| Formula | Space group | Case | experiment | Functional | Remark | Result |
|---|---|---|---|---|---|---|
| NbC (columbium carbide) | P6̄m2, no. 187 | - | NbC (Fm-3m): volume = 11.16 Å³/atom (diffraction) | PET-MAD-S 1.6 (machine-learned potential) | - | volume per atom 11.7 Å3/atom |
| GaN (gallium mononitride) | P6₃/mmc, no. 194 | - | GaN (P63mc): volume = 11.52 Å³/atom (diffraction) | rev-vdW-DF2 | - | volume per atom 15.8 Å3/atom |
| PtS₂ (platinum disulphide) | P3̄m1, no. 164 | (0001) biaxial strain, ε = +0.8% | PtS2 (P-3m1): highest zone-centre phonon = 343 cm⁻¹ (film, Raman) | PBE+D3(BJ) | without LO-TO splitting | highest phonon wavenumber at q = 0 (without LO–TO splitting) 330 cm⁻¹ |
| CoNi₂Si₆ | Immm, no. 71 | -3% [100] uniaxial strain | - | GGA-PBEsol | - | DOS near EF (about ±0.2 eV) 0.143 states/eV per atom; strain energy 8.364 meV atom⁻¹; stress along the uniaxial loading direction (positive for tension) -7.048 GPa |
| GeSi₂ | C2/m, no. 12 | +1.2% [100] uniaxial strain | - | GFN1-xTB (tight binding) | - | strain energy 1.253 meV atom⁻¹; stress along the uniaxial loading direction (positive for tension) 1.466 GPa |
| B₆N₅Sb | Cm, no. 8 | - | - | PET-OMAD-S (machine-learned potential) | doubtful: it includes the strain energy of another functional's geometry | formation enthalpy -0.70 eV/atom |
| Ni₆BC₂ | P6̄2m, no. 189 | - | - | GGA-PBEsol | - | DOS near EF (about ±0.2 eV) 0.475 states/eV per atom |
| ordered Sc₀.₈In₀.₂N | Immm, no. 71 | (010) biaxial strain, ε = +0.8% | - | GGA-PBE | - | d_max from Sc to its first coordination shell 2.306 angstrom; ε⊥ (normal to the (010) plane) -0.529 % |
| TaTi₂VSi₄ | Pmm2, no. 25 | - | - | PW91 | - | DOS near EF (about ±0.2 eV) 0.583 states/eV per atom |
| Ir2GaSb | P-6m2 | - | - | DFT-LDA | - | DOS near EF (about ±0.2 eV) 0.403 states/eV per atom; mean carrier speed at the Fermi energy 7.209 10⁵ m/s |
| corundum-type In2O3 | R-3c | +1% biaxial strain in the (0001) plane | unstrained In2O3 (R-3c): volume = 12.61 Å³/atom (diffraction) | GGA-PBE | - | volume per atom 13.4 Å3/atom |
| VSe₂ (vanadium(IV) selenide) | P3̄m1, no. 164 | [112̄0], [11̄00] shear strain component = +6.75% | - | PBE+D3(BJ) | - | magnetic moment per atom 0.00 μB/atom |
| CuSnO₂ | P4mm, no. 99 | - | - | PBE+D3(BJ) | - | DOS near EF (about ±0.2 eV) 0.440 states/eV per atom; mean carrier speed at the Fermi energy 3.327 10⁵ m/s |
| Bi₃SbTe₆ | - | two-dimensional structure, -3% in-plane biaxial strain | - | MACE-MPA-0+D3(BJ) (machine-learned potential) | - | strain energy 13.53 meV atom⁻¹; mean in-plane 2D stress (positive = tensile) -2.323 N/m |
| cadmoselite (cadmium(II) selenide) | - | +2% [0001] uniaxial strain | unstrained CdSe (P63mc): volume = 28.05 Å³/atom (diffraction) | Stillinger-Weber (force field) | - | volume per atom 28.0 Å3/atom |
| YCd₂Si₂ | P3̄m1, no. 164 | - | - | PET-OMat-S (machine-learned potential) | - | elastic stiffness constant C44 21.77 GPa |
| TiTaMoSi₆ | P2, no. 3 | - | - | SevenNet-l3i5 (machine-learned potential) | without LO-TO splitting | highest phonon wavenumber at q = 0 (without LO–TO splitting) 398 cm⁻¹ |
| RuFe2Pt | P4/mmm | - | - | PET-OMat-S (machine-learned potential) | - | Hill shear modulus 93.04 GPa; E_VRH 232.3 GPa; Poisson's ratio νH in the Hill approximation 0.248; vL (polycrystal) 4.648 km/s; transverse elastic wave velocity in the polycrystal 2.690 km/s; Debye temperature from elastic constants 376.4 K |
| TaW3S4Se4 | P3m1 | - | - | r²SCAN | doubtful: it includes the strain energy of another functional's geometry | formation enthalpy -0.82 eV/atom |
| ordered SrHf₀.₅Ti₀.₅O₃ | P4/mmm, no. 123 | (001) biaxial strain, ε = -2.4% | - | GGA-PBEsol | - | length of lattice vector a 5.505 angstrom; lattice parameter c 4.070 angstrom; mass per unit volume 6.700 g/cm³; mean nearest-neighbor separation 2.103 angstrom; minimum distance from Ti to its nearest neighbors 1.891 angstrom; d_max from Ti to its first coordination shell 2.035 angstrom |
| ordered In₀.₈Ga₀.₂As₀.₂Sb₀.₈ | R3m, no. 160 | - | - | vdW-DF-cx | - | formation enthalpy -0.09 eV/atom |
| ordered Sn₀.₅Si₀.₅O₂ | Pmn2₁, no. 31 | (001) biaxial strain, ε = -0.5% | - | PET-OMat-S (machine-learned potential) | - | volume per atom 10.2 Å3/atom |
| ordered W₀.₇₅Mo₀.₂₅O₃ | Pmmm, no. 47 | +0.5% [100] uniaxial strain | - | GGA-PBE | - | d_max from O to its first coordination shell 1.922 angstrom; average transverse strain -0.034 % |
| LiYF₄ (lithium yttrium tetrafluoride) | R3̄m, no. 166 | - | LiYF4 (I41/a): bulk modulus = 81 GPa | GGA-PBE | - | bulk modulus K 50 GPa |